Computed values

Ru by DFT (PBEsol) (remark: without LO-TO splitting) → highest optical phonon frequency at Γ 264 cm-1
YCd (Pm-3m) by r2SCAN meta-GGA (remark: without LO-TO splitting) → highest optical phonon frequency at Γ 129 cm-1
tetragonal W3Re (P4/mmm) by PET-OMat-S (machine-learned potential) (remark: without LO-TO splitting) → highest optical phonon frequency at Γ 201 cm-1
SnBi2Te4, sheet by DFT (PBEsol) (remark: without LO-TO splitting) → highest optical phonon frequency at Γ 144 cm-1
CuTe, sheet by DFT (PBEsol) (remark: without LO-TO splitting) → highest optical phonon frequency at Γ 219 cm-1
monoclinic HfSSe (P2_1/m) by PBE+D3(BJ) (remark: without LO-TO splitting) → highest optical phonon frequency at Γ 311 cm-1
rhombohedral GaAlN2 (R3m), +3% biaxial strain in the (0001) plane by DFT-LDA (remark: without LO-TO splitting) → highest optical phonon frequency at Γ 704 cm-1
rock-salt CdTe (Fm-3m) by revPBE (remark: without LO-TO splitting) → highest optical phonon frequency at Γ 69 cm-1 [measured: CdTe (F-43m): highest zone-centre phonon = 141 cm⁻¹ (Raman scattering)]
tetragonal Al2AsSb (P-4m2), on the lattice of Ga2AsSb by PBE+D3(BJ) (remark: without LO-TO splitting) → highest optical phonon frequency at Γ 358 cm-1
MgCo6Si6 (P6/mmm) by PET-OMat-S (machine-learned potential) (remark: without LO-TO splitting) → highest optical phonon frequency at Γ 503 cm-1
L21 FeCo2In by DFT (PBEsol) (remark: without LO-TO splitting) → highest optical phonon frequency at Γ 246 cm-1
B2 MgAg (Pm-3m), +1.5% biaxial strain in the (111) plane by SevenNet-0 (machine-learned potential) (remark: without LO-TO splitting) → highest optical phonon frequency at Γ 182 cm-1
Cu2ClI (P3m1) by DFT (PBEsol) (remark: without LO-TO splitting) → highest optical phonon frequency at Γ 239 cm-1
rock-salt GaN (Fm-3m) by WC (remark: without LO-TO splitting) → highest optical phonon frequency at Γ 250 cm-1 [measured: GaN (F-43m): highest zone-centre phonon = 552 cm⁻¹]
hexagonal VN (P6_3/mmc), -2% biaxial strain in the (0001) plane by r2SCAN meta-GGA (remark: without LO-TO splitting) → highest optical phonon frequency at Γ 618 cm-1
CsSnF3 (Pm-3m) by DFT (PBE) (remark: doubtful; without LO-TO splitting) → highest optical phonon frequency at Γ 177 cm-1
hexagonal NbC (P6_3/mmc) by PET-OMAD-S (machine-learned potential) (remark: without LO-TO splitting) → highest optical phonon frequency at Γ 644 cm-1
cubic Li2CuSb (F-43m), +1% biaxial strain in the (001) plane by DFT (PBEsol) (remark: without LO-TO splitting) → highest optical phonon frequency at Γ 364 cm-1
tetragonal LaTiO2Se (P4/mmm) by SevenNet-0 (machine-learned potential) (remark: without LO-TO splitting) → highest optical phonon frequency at Γ 334 cm-1
trigonal SiC (P3m1) by DFT (PBEsol) (remark: without LO-TO splitting) → highest optical phonon frequency at Γ 925 cm-1 [measured: SiC (3C (zinc blende), F-43m): highest zone-centre phonon = 797.5 cm⁻¹ (292 K, FTIR reflectance)]
B1 HfN by DFT-LDA (remark: without LO-TO splitting) → highest optical phonon frequency at Γ 522 cm-1
monoclinic In3GaSb4 (Cm) by PET-OMat-S (machine-learned potential) (remark: without LO-TO splitting) → highest optical phonon frequency at Γ 187 cm-1
Hf2Zn (I4/mmm) by MACE-MPA-0 (machine-learned potential) (remark: without LO-TO splitting) → highest optical phonon frequency at Γ 141 cm-1
trigonal InGa2ScN4 (P3m1), +1% uniaxial strain along [0001] by DFT (PBEsol) (remark: without LO-TO splitting) → highest optical phonon frequency at Γ 673 cm-1
rhombohedral TaCr3Si4 (R3) by MACE-MPA-0 (machine-learned potential) (remark: without LO-TO splitting) → highest optical phonon frequency at Γ 412 cm-1
PdTe2 (P-3m1) by PET-OMAD-S (machine-learned potential) (remark: without LO-TO splitting) → highest optical phonon frequency at Γ 180 cm-1
tetragonal Zr2CN (P4/mmm), -1.5% biaxial strain in the (100) plane by DFT (PBEsol) (remark: without LO-TO splitting) → highest optical phonon frequency at Γ 559 cm-1
orthorhombic WO3 (Cmcm), -2% uniaxial strain along [100] by r2SCAN meta-GGA (remark: without LO-TO splitting) → highest optical phonon frequency at Γ 1007 cm-1
hcp Al (P63/mmc), -0.8% biaxial strain in the (0001) plane by DFT (PBE) (remark: without LO-TO splitting) → highest optical phonon frequency at Γ 313 cm-1
ferroelectric orthorhombic ZrO2 by DFT (PBEsol) (remark: without LO-TO splitting) → highest optical phonon frequency at Γ 712 cm-1 [measured: ZrO2 (monoclinic, P21/c): highest zone-centre phonon = 753 cm⁻¹ (powder, Raman spectroscopy)]
hexagonal Zn3B2Ge3C2 (P-6m2) by PET-OMat-S (machine-learned potential) (remark: without LO-TO splitting) → highest optical phonon frequency at Γ 624 cm-1
monoclinic HfPtS4 (P2/m) by vdW-DF-C09 (remark: without LO-TO splitting) → highest optical phonon frequency at Γ 351 cm-1